Computed values

BiSbI6 in R3 by PBEsol+D3(BJ) → average electron effective mass 0.46 m_e
(001) body-centered cubic strontium surface, 7.0 Å film by PBEsol → surface formation energy 0.40 J/m²
tetragonal Rb2CdCl4 (rubidium tetrachlorocadmate) in I4/mmm, #139 by B3LYP → theoretical energy band gap 4.90 eV
BaScO2I in Cmcm, neutral O vacancy, 30-atom cell by HSE06 → theoretical largest energy gap near the Fermi level 3.140 eV, theoretical energy gap between occupied and unoccupied states 0.850 eV
orthorhombic ZrTiSi4 (zirconium titanium silicide) in Amm2, #38, neutral Si vacancy (site 2 of 4), 30-atom cell, from the pure elements by rev-vdW-DF2 (remark: doubtful: it includes the strain energy of another functional's geometry) → ΔE_f 1.25 eV
rhombohedral Si2CGe in R3m, #160, neutral Ge vacancy (site 2 of 2), 32-atom cell, from the pure elements by r2SCAN (remark: doubtful) → ΔE_f -0.18 eV
gamma-gallium selenide in R3m, #160, two-dimensional crystal, 1 layer by LDA → theoretical energy band gap 1.87 eV; vs experimental value: GaSe (R3m): band gap = 3.5 eV (film, doped, 1 layer, 77 K, Scanning tunnelling spectroscopy)
Hg4TeS3 in P-43m by SCAN (remark: doubtful: it includes the strain energy of another functional's geometry) → formation energy per atom -0.14 eV/atom
(111) fcc ruthenium surface, 15.4 Å film by WC → density of electronic states g(E) within roughly 0.2 eV on either side of the Fermi level 1.288 states/eV per atom
ZrTiSe4 (zirconium titanium selenide), two-dimensional crystal by GFN1-xTB (tight binding) (remark: doubtful: the cell and its end members may not have kept one structure) → alloy formation energy referenced to the corresponding TiSe2 and ZrSe2 sheets -51.40 meV atom⁻¹
TaC (tantalum carbide), film with its surfaces parallel to the (110) planes, about 8 Å thick, with Nb for the outermost Ta by PBE → density of electronic states g(E) within roughly 0.2 eV on either side of the Fermi level 0.362 states/eV per atom
(100) tetragonal B2AlN3 surface in I-4m2, #119, 8.2 Å film by PBE+D3(BJ) → theoretical energy band gap 1.58 eV
monoclinic TiVSi4 (titanium vanadium silicide) in P2/c, #13 by PBE → density of electronic states g(E) within roughly 0.4 eV on either side of the Fermi level 0.391 states/eV per atom
(11-20) trigonal B2NP surface in P3m1, #156, 4.3 Å film by HSE06@PBE → E_vac − E_VBM 5.85 eV
trigonal ZrTiS4 (zirconium titanium sulfide) in P-3m1, #164, P incorporated on the S sublattice (next to 3 Zr), 1 in 16 by MACE-MPA-0+D3(BJ) (machine-learned potential) → substitution energy E_sub 2.36 eV
cubic GeSi7 in P-43m, #215, neutral Si vacancy (next to 1 Ge and 3 Si), 32-atom cell by r2SCAN → theoretical energy gap between occupied and unoccupied states 0.000 eV